Calculated properties

Ga2Al4N3P3 (P3m1)
functional: N12-SX
theoretical largest Eg near the Fermi energy: 0.320 eV
theoretical energy of the lowest unoccupied state relative to the highest occupied state: 0.320 eV

zirconium disulfide (ZrS2), N(S) center in a sheet, 1 in every 24 substituted
functional: HSE06
theoretical largest Eg near the Fermi energy: 1.987 eV
theoretical energy of the lowest unoccupied state relative to the highest occupied state: 0.000 eV

Ga2SSe2 (Cm), Vac(Se)^0 center (3-fold site), 30-atom supercell
functional: MS0
theoretical largest Eg near the Fermi energy: 0.436 eV
theoretical energy of the lowest unoccupied state relative to the highest occupied state: 0.436 eV

GaAl3N4 (I-42m), neutral Al vacancy (site 1 of 2), 40-atom cell
functional: r2SCAN+D3(BJ)-ATM
theoretical largest Eg near the Fermi energy: 2.594 eV
theoretical energy of the lowest unoccupied state relative to the highest occupied state: 0.971 eV
measured: Al0.75Ga0.25N (alloy, wurtzite, P63mc): band gap = 5.25 eV (film, 300 K, deep-UV photoluminescence)

AgInSSe (I212121), Tl substituting for In, 1 in 8
functional: B3LYP
theoretical largest Eg near the Fermi energy: 1.241 eV
theoretical energy of the lowest unoccupied state relative to the highest occupied state: 1.241 eV

In6P5As (Pmm2), Zn(In) center (site 4 of 4), 1 in every 12 substituted
functional: HSE06
theoretical largest Eg near the Fermi energy: 1.087 eV
theoretical energy of the lowest unoccupied state relative to the highest occupied state: 0.000 eV

chalcopyrite BeSiP2, Mg(Be) center, 1 in every 16 substituted
functional: r2SCAN+SOC
theoretical largest Eg near the Fermi energy: 1.447 eV
theoretical energy of the lowest unoccupied state relative to the highest occupied state: 1.447 eV

monocalcium aluminate (CaAl2O4) (P21/m), Ce(Ca) center, 1 in every 4 substituted
functional: DD-PBE0
remark: doubtful
theoretical largest Eg near the Fermi energy: 2.945 eV

enargite-type copper selenophosphate, Te(P) center, 1 in every 4 substituted
functional: HSE06
remark: doubtful: a missing or small moment may come from starting with too little spin, or none
theoretical largest Eg near the Fermi energy: 0.739 eV
theoretical energy of the lowest unoccupied state relative to the highest occupied state: 0.000 eV
measured: Cu3PSe4 (Pmn21): optical gap = 1.4 eV (at room temperature, by diffuse reflectance, on a powder)

Ba2ScSbO6 (Fm-3m), Ge(Sb) center, 1 in every 4 substituted
functional: HLE16
theoretical largest Eg near the Fermi energy: 2.871 eV
theoretical energy of the lowest unoccupied state relative to the highest occupied state: 0.000 eV
measured: undoped Ba2ScSbO6 (Fm-3m): band gap = 4.2 eV (powder, diffuse reflectance)

AlNbO4 (F-43m)
functional: LAK
theoretical largest Eg near the Fermi energy: 5.199 eV
theoretical energy of the lowest unoccupied state relative to the highest occupied state: 5.199 eV

ordered Ge1.5Si1.5N4 (P-6), Hf(Ge) center, 1 in every 6 substituted
functional: HSE06
theoretical largest Eg near the Fermi energy: 4.652 eV
theoretical energy of the lowest unoccupied state relative to the highest occupied state: 4.652 eV